Formula & Space group & Functional & Result & experimental value \\
\hline
6H-B phase of Ba$_3$NiSb$_2$O$_9$ & - & LDA & lattice constant a 5.710 Å; lattice constant c 14.155 Å & a = 5.837, c = 14.392 Å (hexagonal elpasolite, X-ray diffraction) \\
α-GeTe & R3m & r²SCANh & lattice constant a 4.172 Å; lattice constant c 11.194 Å & a = 4.17, c = 10.71 Å (rhombohedral) \\
α-Na2B4O7 & P-1 & PBEsol & lattice constant a 6.555 Å; lattice constant b 8.673 Å; lattice constant c 10.528 Å; cell angle α 93.16 degrees; cell angle β 94.51 degrees & - \\
Na2O2 & P-62m & r²SCANh & lattice constant a 6.134 Å; lattice constant c 4.425 Å & a = 6.208, c = 4.46 Å (diffraction) \\
SmRh2 & Fd-3m & SCAN & lattice constant a 7.516 Å & a = 7.492 Å (MgCu2 type, Rh-rich) \\
Bi$_3$(TeO$_6$)(BO$_3$) & P6$_3$, no. 173 & r²SCANh & lattice constant a 8.765 Å; lattice constant c 5.884 Å & a = 8.751, c = 5.898 Å (293 K, diffraction) \\
cubic cesium lead chloride & - & r²SCAN+D3 & lattice constant a 5.643 Å & a = 5.605 Å (perovskite, high-temperature form, above 47 C) \\
uranium dioxide & Fm$\bar{3}$m, no. 225 & r²SCAN+rVV10 & lattice constant a 5.451 Å & a = 5.468 Å (fluorite) \\
RhAs3 & Im-3 & vdW-DF3-opt2 & lattice constant a 8.526 Å & a = 8.443 Å (skutterudite, 298 K) \\
orthorhombic Ba2SiO4 & Pnma & r2SCAN & lattice constant a 7.525 Å; lattice constant b 5.803 Å; lattice constant c 10.261 Å & a = 7.513, b = 5.772, c = 10.225 Å (diffraction, on the paper's own axes) \\
NiAs-type PtSn & - & r²SCAN+D4 & lattice constant a 4.124 Å; lattice constant c 5.463 Å & a = 4.111, c = 5.446 Å (niggliite) \\
yttrium tritelluride & Cmcm, no. 63 & SCAN & lattice constant a 4.310 Å; lattice constant b 26.208 Å; lattice constant c 4.312 Å & - \\
CoFe2O4 & Imma & BEEF-vdW & lattice constant a 5.982 Å; lattice constant b 5.885 Å; lattice constant c 8.463 Å & - \\
hafnium indium carbide MAX phase & P6$_3$/mmc, no. 194 & PBEsol & lattice constant a 3.289 Å; lattice constant c 14.700 Å & a = 3.31 Å (powder, X-ray diffraction) \\
rocksalt rubidium fluoride & - & MS2 & lattice constant a 5.627 Å & a = 5.652 Å (fcc, 298 K) \\
K$_2$FeGe$_3$Se$_8$ & P2$_1$, no. 4 & r2SCAN & lattice constant a 7.480 Å; lattice constant b 12.611 Å; lattice constant c 17.708 Å; cell angle β 97.17 degrees & - \\